Calculated properties

BaMg2Bi2 (P-3m1) by HSE06+SOC -> undoped conductivity σ divided by scattering time τ at 300 K 4.4e-05 ×10¹⁸ per Ω m s, undoped conductivity σ divided by scattering time τ at 600 K 0.027 ×10¹⁸ per Ω m s, undoped conductivity σ divided by scattering time τ at 900 K 0.32 ×10¹⁸ per Ω m s
eta-TiNi3 (P6_3/mmc) by r2SCAN -> average vibrational frequency of the titanium atoms 230 cm-1, average vibrational frequency of the nickel atoms 208 cm-1
orthorhombic BeSiN2 (Pna2_1) by r2SCAN -> average on-site force constant of Be 214 N/m, average on-site force constant of Si 592 N/m, average on-site force constant of N 423 N/m
BiSb7Te12 (C2/m), electron transport by r²SCAN+SOC (remark: The undoped crystal's own electrons and holes change the coefficient by 10 μV/K or more up to 10¹⁸ per cm³ at 300 K, up to 10¹⁹ at 600 K and up to 10²⁰ at 900 K, and the second set's often at heavier doping and lower temperature too. Those values, of which some even have their sign reversed, hang on the gap, and on giving electrons and holes the same relaxation time. r2SCAN usually makes a gap too narrow. In the DFT code and without spin-orbit coupling, HSE06 gives these bands a gap of 0.48 eV) -> S (300 K, doping 1e+18 cm⁻³) -162 uV/K, S (300 K, doping 1e+19 cm⁻³) -176 uV/K, S (300 K, doping 1e+20 cm⁻³) -61 uV/K, S (300 K, doping 1e+21 cm⁻³) -18 uV/K
CuP4N7 (Pmn2_1), electron transport by HSE06+SOC -> S (600 K, doping 1e+18 cm⁻³) -758 uV/K, S (600 K, doping 1e+19 cm⁻³) -559 uV/K, S (600 K, doping 1e+20 cm⁻³) -362 uV/K, S (600 K, doping 1e+21 cm⁻³) -168 uV/K
SrWN3 (P1) by r2SCAN (remark: signs depend on the cell's orientation) -> frequency-doubling coefficient d13 -44.2 pm/V, frequency-doubling coefficient d33 -43.7 pm/V, frequency-doubling coefficient d31 -42.5 pm/V, frequency-doubling coefficient d14 -24.2 pm/V, frequency-doubling coefficient d32 23.8 pm/V, frequency-doubling coefficient d12 -15.3 pm/V
Ca2Zr3O8 (C2/m), at a temperature of 300 K by r2SCAN -> median free path of the heat carriers 44 nm, median heat-carrier speed 3.4 km/s, median phonon scattering time for heat-carrying modes 12 ps
Ca2Nb2O7 (Cmc2_1) by r2SCAN -> Ps 35.6 μC cm⁻², barrier height for polarisation switching, upper bound 25.5 meV/atom, polar double-well depth (upper bound) 25.5 meV/atom, upper limit on the intrinsic ferroelectric switching field Esw 13.5 MV/cm, energy difference ΔE (non-polar reference minus polar structure) 25.5 meV/atom
Pt2SeS (P-4m2) by r2SCAN (remark: signs depend on the cell's orientation) -> piezoelectric stress coefficient e15 -0.13 C/m2, piezoelectric stress coefficient e31 0.02 C/m2
CuGaSeS (I2_12_12_1) by r2SCAN -> frequency ω of the strongest infrared-active mode 333 cm-1, IR intensity of the most intense mode 154 km/mol, sum of infrared (IR) band intensities 813 km/mol, ωLO,max 354 cm-1
Sr4FePtO8 (Cmmm) by r²SCAN+U -> rms displacement u_rms of Sr along [100] at T = 298 K 0.088 Å, √⟨u_b²⟩ of Sr at 298 K 0.068 Å, Sr c-axis RMS displacement at 298 K 0.088 Å, rms displacement u_rms of Fe along [100] at T = 298 K 0.059 Å, √⟨u_b²⟩ of Fe at 298 K 0.067 Å, Fe c-axis RMS displacement at 298 K 0.059 Å
wollastonite (CaSiO3) (P-1), electron transport by r²SCAN+SOC -> S (300 K, doping 1e+18 cm⁻³) -404 uV/K, S (300 K, doping 1e+19 cm⁻³) -213 uV/K, S (300 K, doping 1e+20 cm⁻³) -68 uV/K
Ba2YCu4O8 (Cmmm) by r2SCAN -> average on-site force constant of Ba 102 N/m, average on-site force constant of Y 163 N/m, average on-site force constant of Cu 254 N/m, average on-site force constant of O 145 N/m
YSc5N6 (C2/m), at a temperature of 300 K by r2SCAN -> median free path of the heat carriers 66 nm, median heat-carrier speed 5.1 km/s, median phonon scattering time for heat-carrying modes 12 ps
Lu15ScO24 (C2), at a temperature of 600 K by r2SCAN -> a-axis phonon thermal conductivity κph 4.9 W/m·K, phonon thermal conductivity along b 5.1 W/m·K, κ_lat (c axis) 5.2 W/m·K
Ba3GaS4Cl (Pnma) by r²SCAN+rVV10 -> per-axis rms displacement of Ba atoms from equilibrium at 0 K 0.042 Å, per-axis rms displacement of Ga atoms from equilibrium at 0 K 0.042 Å, per-axis rms displacement of S atoms from equilibrium at 0 K 0.058 Å, per-axis rms displacement of Cl atoms from equilibrium at 0 K 0.064 Å
Fe2O3 (Pna2_1), at a temperature of 300 K by r²SCAN+U -> a-axis phonon thermal conductivity κph 4.9 W/m·K, phonon thermal conductivity along b 3.7 W/m·K, κ_lat (c axis) 3.1 W/m·K; vs observed: Fe2O3 (haematite, R-3c): thermal conductivity 12.1 W/(m K) (single crystal, along c, 298 K); Fe2O3 (hematite, R-3c): thermal conductivity 14.7 W/(m K) (in the basal plane, 298 K)
NiPt3 (P4/mmm) by r2SCAN -> F_vib(50 K) 25 meV/atom, F_vib(100 K) 21 meV/atom, F_vib(200 K) -2 meV/atom, F_vib(298 K) -35 meV/atom, F_vib(600 K) -182 meV/atom, F_vib(1000 K) -436 meV/atom
KNdPdO3 (C2/m) by r2SCAN (remark: 4f levels left out) -> electron-phonon contribution to the band gap temperature coefficient at 300 K (fixed lattice) -0.31 meV/K, explicit (electron-phonon) part of the zero-point shift of Eg -302 meV, electron-phonon renormalization of the band gap at 300 K (fixed lattice) -351 meV
KSbSeS (P-1) by r²SCAN+rVV10 -> F_vib(50 K) 24 meV/atom, F_vib(100 K) 18 meV/atom, F_vib(200 K) -7 meV/atom, F_vib(298 K) -44 meV/atom, F_vib(600 K) -200 meV/atom, F_vib(1000 K) -467 meV/atom
Sr4Ru2O9 (P321) by r²SCAN and HSE06 -> effective e33 along the optimum direction 0.03 C/m2, maximum longitudinal piezoelectric strain coefficient 0.3 pC/N, maximum piezoelectric strain constant in shear 1.0 pC/N, hydrostatic charge coefficient dh (absolute value) 0.0 pC/N, maximum longitudinal piezoelectric voltage coefficient 2.4 mV m/N, maximum thickness-mode electromechanical coupling coefficient k_t² 0.0 %
Bi2Te2O7 (C2/m), holes by r²SCAN+SOC -> S (900 K, doping 1e+18 cm⁻³) 753 uV/K, S (900 K, doping 1e+19 cm⁻³) 555 uV/K, S (900 K, doping 1e+20 cm⁻³) 357 uV/K, S (900 K, doping 1e+21 cm⁻³) 160 uV/K
LaYO3 (Ibca) by r2SCAN -> average linear coefficient of thermal expansion (CTE) at 100 K 2.7 ppm/K, average linear coefficient of thermal expansion (CTE) at 200 K 5.9 ppm/K, average linear coefficient of thermal expansion (CTE) at 300 K 7.2 ppm/K, average linear coefficient of thermal expansion (CTE) at 400 K 7.8 ppm/K, average linear coefficient of thermal expansion (CTE) at 500 K 8.1 ppm/K, average linear coefficient of thermal expansion (CTE) at 700 K 8.3 ppm/K; vs observed: LaYO3 (Pnma): linear thermal expansion coefficient 11.4 10⁻⁶/K (doped with 10 mol% Sr, moist air, dilatometry)
Sr2Hf7O16 (R-3) by r2SCAN -> frequency ω of the strongest infrared-active mode 301 cm-1, IR intensity of the most intense mode 6258 km/mol, sum of infrared (IR) band intensities 24780 km/mol, ωLO,max 729 cm-1
WC-type VN (P-6m2) by r2SCAN -> plasma frequency along the a axis 1.7 eV, plasma energy along the c axis 1.5 eV; vs observed: VN (Fm-3m): plasma energy 6.4 eV (film, 300 nm, spectroscopic ellipsometry)
GaSnF4 (C2/m) by r2SCAN (remark: has imaginary modes; without LO-TO splitting) -> ω_max(Γ) 538 cm-1
Cr3C (Pnma) by r2SCAN -> F_vib(50 K) 60 meV/atom, F_vib(100 K) 59 meV/atom, F_vib(200 K) 51 meV/atom, F_vib(298 K) 36 meV/atom, F_vib(600 K) -51 meV/atom, F_vib(1000 K) -221 meV/atom
SrYO(BO3) (Pnma), electrons by r²SCAN+SOC -> S (300 K, doping 1e+18 cm⁻³) -421 uV/K, S (300 K, doping 1e+19 cm⁻³) -230 uV/K, S (300 K, doping 1e+20 cm⁻³) -79 uV/K, S (300 K, doping 1e+21 cm⁻³) -29 uV/K
Y6PtO12 (R-3) by r2SCAN -> per-axis rms displacement of Y atoms from equilibrium at 298 K 0.068 Å, per-axis rms displacement of Pt atoms from equilibrium at 298 K 0.054 Å, per-axis rms displacement of O atoms from equilibrium at 298 K 0.081 Å
AgP2 (P2_1/c), electron transport by r²SCAN+SOC (remark: The undoped crystal's own electrons and holes change the coefficient by 10 μV/K or more up to 10¹⁸ per cm³ at 900 K, and the second set's often at heavier doping and lower temperature too. Those values hang on the gap, and on giving electrons and holes the same relaxation time. r2SCAN usually makes a gap too narrow. HSE06 gives these bands a gap of 1.23 eV) -> maximum power factor divided by relaxation time at 300 K with a Seebeck coefficient magnitude of at least 100 μV/K 7.5 ×10¹⁰ W/(m K² s)
MgNiPt2O6 (Cmmm) by r²SCAN+U (remark: without LO-TO splitting) -> ω_max(Γ) 745 cm-1
Hg2Cd2ZnSe5 (I-4m2), holes by HSE06+SOC -> S (600 K, doping 1e+18 cm⁻³) 578 uV/K, S (600 K, doping 1e+19 cm⁻³) 385 uV/K, S (600 K, doping 1e+20 cm⁻³) 206 uV/K, S (600 K, doping 1e+21 cm⁻³) 75 uV/K